Computed values

With HSE06, we obtain for Ir5NiGe4 (space group Pm) a volume of 15 Å³ per atom.

With PBEsol, we obtain for Ti2VMo2 (space group #166) (pressure: 4 GPa) a volume of 15 Å³ per atom.

Calculations on ordered Ga0.875Al0.125Te0.25Se0.75 (space group #156) (uniaxial strain ∥ [1-100]: -1%) with PET-MAD-S 1.6+D3(BJ) (machine-learned potential) yield a volume of 26 Å³ per atom.

Calculations on TiCoPtAl (space group #51) with EAM (force field) yield a volume of 15 Å³ per atom.

With PET-OMat-S+D3(BJ) (machine-learned potential), we obtain for MgPbZn2Se2S2 (space group #8) a volume of 23 Å³ per atom.

With HSE06, we obtain for LiNCO (space group #160) a volume of 11 Å³ per atom.

With EAM (force field), we obtain for L12 Ni3Al (biaxially strained by -1% in the (001) plane) a volume of 11 Å³ per atom.

With HSE06+D3, we obtain for α-CF4 (space group #15) (pressure: 4 GPa) (remark: doubtful: two programs disagree under rVV10) a volume of 10 Å³ per atom. In experiments on CF4 (C2/c) at ambient pressure, the volume is 13.28 Å³/atom (diffraction).

Calculations on AgCd2AlS4 (space group Ama2) with SevenNet-0 (machine-learned potential) yield a volume of 24 Å³ per atom.

With PET-OMat-S (machine-learned potential), we obtain for CsAs4N3O6 (space group #191) a volume of 19 Å³ per atom.

With TM, we obtain for thortveitite-type In2Ge2O7 (space group #12) a volume of 13 Å³ per atom. Experimentally, it has a volume of 12.73 Å³/atom (300 K, diffraction).

Calculations on ordered Ga0.75Al0.25As0.75Sb0.25 (space group #160) (biaxially strained by -2.4% in the (0001) plane) with r²SCAN yield a volume of 23 Å³ per atom.

With PET-OMat-S (machine-learned potential), we obtain for IrCuZnGa (space group I-4m2) (+2.4% biaxial strain in the (001) plane) a volume of 14 Å³ per atom.

With r²SCAN, we obtain for Zn2Sb2O7 (space group #12) a volume of 14 Å³ per atom.

Calculations on Sn2Si4C3Ge3 (space group #25) (biaxially strained by -1% in the (010) plane) with PBEsol yield a volume of 17 Å³ per atom.

Calculations on Ag5Al4 (space group #71) (biaxially strained by -1.2% in the (010) plane) with EAM (force field) yield a volume of 17 Å³ per atom.

Calculations on Al7P3As3Sb (space group #44) with r²SCAN yield a volume of 23 Å³ per atom.

With MACE-MPA-0 (machine-learned potential), we obtain for Ba3La6CoCu2 (space group P-31m) (P-31m order with 33% unlike pairs) a volume of 38 Å³ per atom.

With PBEsol, we obtain for MnRuSi4 (space group #123) a volume of 13 Å³ per atom.

Calculations on SrAuAs (space group #187) (biaxially strained by -2.4% in the (0001) plane) with LDA yield a volume of 23 Å³ per atom.

With GFN1-xTB (tight binding), we obtain for ZrMo2SnSe8 (space group #10) (pressure: 4 GPa) a volume of 19 Å³ per atom.

With r²SCAN, we obtain for Zr2Mo2CrC5 (space group R3m) (-1% uniaxial strain along [0001]) a volume of 11 Å³ per atom.

With PBEsol, we obtain for ordered Si0.125Ge0.875P2 (space group #148) a volume of 17 Å³ per atom.

With HSE06, we obtain for ScPd2Al3 (space group #191) a volume of 17 Å³ per atom.

With OFR2, we obtain for SbGaO3 (space group Cm) a volume of 13 Å³ per atom.

Calculations on ScGaO3 (space group #31) with HSE06 yield a volume of 12 Å³ per atom.

With PBEsol, we obtain for NaNCO (space group #160) a volume of 14 Å³ per atom. Experiment gives NaNCO (R3m) a volume of 13.93 Å³/atom (diffraction).

With HSE06, we obtain for YCo (space group P63/mmc) a volume of 22 Å³ per atom.

Calculations on Se (space group Cmme) (at 4.5 GPa) with rVV10 yield a volume of 23 Å³ per atom. As measured, Se (P21/c) at ambient pressure has a volume of 30.28 Å³/atom (diffraction).

With r²SCAN, we obtain for YbMn2Ge2 (space group I4/mmm) (-1.6% biaxial strain in the (001) plane) (remark: not the ground state) a volume of 18 Å³ per atom. Experiment gives unstrained YbMn2Ge2 (I4/mmm) a volume of 17.89 Å³/atom (diffraction).

Calculations on Ni3Cu3Ga2 (space group #47) (biaxially strained by +1.5% in the (010) plane) with PET-OMat-S (machine-learned potential) yield a volume of 12 Å³ per atom.

With SevenNet-0 (machine-learned potential), we obtain for ScMnPt2 (space group #123) (biaxially strained by -3.6% in the (001) plane) a volume of 16 Å³ per atom.